Calculated properties

tetragonal Ba2SrCa7Cd2 in I4mm; PET-OMat-S (machine-learned potential); shear modulus (Hill average): 8.81 GPa; Young's modulus (Hill average): 22.31 GPa; elastic constant C11: 25.49 GPa; elastic constant C12: 11.09 GPa; elastic constant C13: 12.62 GPa; elastic constant C33: 19.76 GPa
cubic W3Rh in Pm-3m; SevenNet-l3i5 (machine-learned potential); shear modulus (Hill average): 48.26 GPa; Young's modulus (Hill average): 136.9 GPa; elastic constant C11: 295.2 GPa; elastic constant C12: 270.3 GPa; elastic constant C44: 108.3 GPa; Poisson's ratio (Hill average): 0.418
Ti2W2C3 in I4/mmm; PET-OMat-S (machine-learned potential); shear modulus (Hill average): 135.9 GPa; Young's modulus (Hill average): 341.5 GPa; elastic constant C11: 534.5 GPa; elastic constant C12: 136.3 GPa; elastic constant C13: 101.8 GPa; elastic constant C33: 384.3 GPa
monoclinic MgSn2ZnTe4 in C2/m; PET-MAD-S 1.6 (machine-learned potential); shear modulus (Hill average): 18.65 GPa; Young's modulus (Hill average): 49.05 GPa; Poisson's ratio (Hill average): 0.315; longitudinal speed of sound in a polycrystal: 3.364 km/s; transverse speed of sound in a polycrystal: 1.748 km/s; elastic Debye temperature: 190.7 K
chalcopyrite CuGaS2; DFT-r2SCAN; shear modulus (Hill average): 38.54 GPa; Young's modulus (Hill average): 100.5 GPa; elastic constant C11: 115.5 GPa; elastic constant C12: 68.43 GPa; elastic constant C13: 70.58 GPa; elastic constant C33: 118.1 GPa
orthorhombic Ti2IrSi5 in C222; PET-OMat-S (machine-learned potential); shear modulus (Hill average): 68.59 GPa; Young's modulus (Hill average): 177.6 GPa; Poisson's ratio (Hill average): 0.295; longitudinal speed of sound in a polycrystal: 6.085 km/s; transverse speed of sound in a polycrystal: 3.282 km/s; elastic Debye temperature: 452.9 K
triclinic ordered Lu2Se2.5S0.5 in P-1; PET-MAD-S 1.6 (machine-learned potential); shear modulus (Hill average): 35.72 GPa; Young's modulus (Hill average): 87.03 GPa; Poisson's ratio (Hill average): 0.218; longitudinal speed of sound in a polycrystal: 3.712 km/s; transverse speed of sound in a polycrystal: 2.228 km/s; elastic Debye temperature: 247.7 K
VAgGa in P4/nmm; PET-MAD-S 1.6 (machine-learned potential); shear modulus (Hill average): 50.00 GPa; Young's modulus (Hill average): 130.7 GPa; elastic constant C11: 169.0 GPa; elastic constant C12: 103.7 GPa; elastic constant C13: 88.80 GPa; elastic constant C33: 132.1 GPa
monoclinic PtS2Cl2 in C2/m; vdW-DF3-opt2; shear modulus (Hill average): 23.11 GPa; Young's modulus (Hill average): 58.09 GPa; Poisson's ratio (Hill average): 0.257
monoclinic RbSnS2F in P2_1/m; DFT-PBEsol; shear modulus (Hill average): 14.79 GPa; Young's modulus (Hill average): 37.46 GPa; Poisson's ratio (Hill average): 0.267; longitudinal speed of sound in a polycrystal: 3.388 km/s; transverse speed of sound in a polycrystal: 1.911 km/s
tetragonal HfTiAg in P4/nmm; MACE-MPA-0 (machine-learned potential); shear modulus (Hill average): 42.61 GPa; Young's modulus (Hill average): 113.2 GPa; elastic constant C11: 181.9 GPa; elastic constant C12: 55.24 GPa; elastic constant C13: 98.06 GPa; elastic constant C33: 124.7 GPa
rhombohedral Ge5SSe3Te in R3m; PET-OMAD-S (machine-learned potential); shear modulus (Hill average): 25.36 GPa; Young's modulus (Hill average): 63.69 GPa; elastic constant C11: 98.65 GPa; elastic constant C12: 28.47 GPa; elastic constant C13: 31.69 GPa; elastic constant C33: 42.65 GPa
Ag2ZnBr4 in I-4; SevenNet-0 (machine-learned potential); shear modulus (Hill average): 2.89 GPa; Young's modulus (Hill average): 8.00 GPa; elastic constant C11: 15.80 GPa; elastic constant C12: 13.56 GPa; elastic constant C13: 9.53 GPa; elastic constant C33: 12.38 GPa
cubic V2MoFe in Fm-3m; SevenNet-0 (machine-learned potential); shear modulus (Hill average): 16.78 GPa; Young's modulus (Hill average): 48.87 GPa; elastic constant C11: 251.2 GPa; elastic constant C12: 151.0 GPa; elastic constant C44: 6.33 GPa; Poisson's ratio (Hill average): 0.456
monoclinic SnGeSTe in Pm; rev-vdW-DF2; shear modulus (Hill average): 15.78 GPa; Young's modulus (Hill average): 40.83 GPa; Poisson's ratio (Hill average): 0.293; longitudinal speed of sound in a polycrystal: 3.281 km/s; transverse speed of sound in a polycrystal: 1.774 km/s; elastic Debye temperature: 191.7 K
WMnFeAl in F-43m; SevenNet-0 (machine-learned potential); shear modulus (Hill average): 58.93 GPa; Young's modulus (Hill average): 163.7 GPa; elastic constant C11: 299.2 GPa; elastic constant C12: 219.7 GPa; elastic constant C44: 76.72 GPa; Poisson's ratio (Hill average): 0.389
tetragonal Sc3PdNi2 in P4/mmm; MACE-MPA-0 (machine-learned potential); shear modulus (Hill average): 42.57 GPa; Young's modulus (Hill average): 112.8 GPa; elastic constant C11: 168.0 GPa; elastic constant C12: 73.42 GPa; elastic constant C13: 78.56 GPa; elastic constant C33: 167.5 GPa
monoclinic La2Zr2O7 in C2/m; DFT-PBEsol; shear modulus (Hill average): 22.62 GPa; Young's modulus (Hill average): 63.06 GPa; Poisson's ratio (Hill average): 0.394; longitudinal speed of sound in a polycrystal: 5.173 km/s; transverse speed of sound in a polycrystal: 2.164 km/s [measured: La2Zr2O7 (Fd-3m): Young's modulus = 239 GPa (powder), longitudinal speed of sound = 6.371 km/s (polycrystal, 98.75% dense, ultrasonic reflection), transverse speed of sound = 3.72 km/s (polycrystal, 98.75% dense, ultrasonic reflection); La2Zr2O7 (pyrochlore, Fd-3m): shear modulus = 94.2 GPa (ceramic, 298 K, fully dense value, ultrasonic pulse-echo), Poisson's ratio = 0.268 (298 K, ultrasonic pulse-echo)]
orthorhombic Zr3CuAu5Al3 in Imm2; EAM (force field); shear modulus (Hill average): 13.64 GPa; Young's modulus (Hill average): 39.19 GPa; Poisson's ratio (Hill average): 0.437; longitudinal speed of sound in a polycrystal: 3.427 km/s; transverse speed of sound in a polycrystal: 1.149 km/s; elastic Debye temperature: 146.4 K
rhombohedral Al2Cu3Ge in R-3m; PET-OMat-S (machine-learned potential); shear modulus (Hill average): 15.83 GPa; Young's modulus (Hill average): 45.08 GPa; elastic constant C11: 136.1 GPa; elastic constant C12: 82.54 GPa; elastic constant C13: 72.49 GPa; elastic constant C33: 157.8 GPa
tetragonal Cu5Sn2 in P4/mmm; MACE-MPA-0 (machine-learned potential); shear modulus (Hill average): 24.80 GPa; Young's modulus (Hill average): 68.49 GPa; elastic constant C11: 104.2 GPa; elastic constant C12: 90.04 GPa; elastic constant C13: 86.00 GPa; elastic constant C33: 135.8 GPa
orthorhombic Ra3CaO4 in Cmmm; optPBE-vdW; shear modulus (Hill average): 32.73 GPa; Young's modulus (Hill average): 84.53 GPa; Poisson's ratio (Hill average): 0.291; longitudinal speed of sound in a polycrystal: 3.838 km/s; transverse speed of sound in a polycrystal: 2.083 km/s
tetragonal ZrGeTe in P4/nmm; DFT-PBEsol; shear modulus (Hill average): 64.23 GPa; Young's modulus (Hill average): 158.8 GPa; elastic constant C11: 166.6 GPa; elastic constant C12: 70.66 GPa; elastic constant C13: 72.77 GPa; elastic constant C33: 139.5 GPa
trigonal InGa5As6 in P3m1; DFT-PBEsol; shear modulus (Hill average): 37.68 GPa; Young's modulus (Hill average): 94.78 GPa; elastic constant C11: 119.1 GPa; elastic constant C12: 43.32 GPa; elastic constant C13: 29.64 GPa; elastic constant C33: 143.3 GPa
rhombohedral ordered HgS0.75Te0.25 in R3m; PET-OMAD-S (machine-learned potential); shear modulus (Hill average): 12.55 GPa; Young's modulus (Hill average): 34.82 GPa; elastic constant C11: 72.75 GPa; elastic constant C12: 43.22 GPa; elastic constant C13: 36.39 GPa; elastic constant C33: 86.34 GPa
cubic ordered Hf0.25Ti0.75C in Pm-3m; PET-OMat-S (machine-learned potential); shear modulus (Hill average): 158.3 GPa; Young's modulus (Hill average): 390.4 GPa; elastic constant C11: 478.8 GPa; elastic constant C12: 126.5 GPa; elastic constant C44: 147.3 GPa; Poisson's ratio (Hill average): 0.233
tetragonal CdZnSi2Sb4 in I-4; SevenNet-l3i5 (machine-learned potential); shear modulus (Hill average): 14.90 GPa; Young's modulus (Hill average): 39.74 GPa; elastic constant C11: 54.51 GPa; elastic constant C12: 33.54 GPa; elastic constant C13: 32.83 GPa; elastic constant C33: 51.85 GPa
tetragonal NbVW2 in P4/mmm; SevenNet-l3i5 (machine-learned potential); shear modulus (Hill average): 53.33 GPa; Young's modulus (Hill average): 149.8 GPa; elastic constant C11: 347.8 GPa; elastic constant C12: 238.6 GPa; elastic constant C13: 224.1 GPa; elastic constant C33: 293.3 GPa
hexagonal Ca3Sr3As4P2 in P-62m; DFT-PBEsol; shear modulus (Hill average): 28.72 GPa; Young's modulus (Hill average): 71.93 GPa; elastic constant C11: 89.01 GPa; elastic constant C12: 37.24 GPa; elastic constant C13: 26.35 GPa; elastic constant C33: 79.80 GPa
orthorhombic TiV2Ru in Immm; PET-MAD-S 1.6 (machine-learned potential); shear modulus (Hill average): 82.73 GPa; Young's modulus (Hill average): 214.4 GPa; Poisson's ratio (Hill average): 0.296; longitudinal speed of sound in a polycrystal: 6.212 km/s; transverse speed of sound in a polycrystal: 3.344 km/s; elastic Debye temperature: 460.4 K
TaV3CN in Cm; DFT-PBEsol; shear modulus (Hill average): 136.1 GPa; Young's modulus (Hill average): 344.7 GPa; Poisson's ratio (Hill average): 0.267; longitudinal speed of sound in a polycrystal: 6.955 km/s; transverse speed of sound in a polycrystal: 3.923 km/s; elastic Debye temperature: 579.6 K
monoclinic Ag2AuCu2 in Cm; EAM (force field) (remark: doubtful: it relaxed to a cell whose proportions differ from the given one's by over 8%); shear modulus (Hill average): 33.64 GPa; Young's modulus (Hill average): 93.09 GPa; highest zone-centre vibration of the computed cell: 182.2 cm⁻¹; energy of mixing from Au3Cu2 and Ag3Cu2 in the C2/m structure: 3.856 meV/atom; Poisson's ratio (Hill average): 0.384; longitudinal speed of sound in a polycrystal: 3.883 km/s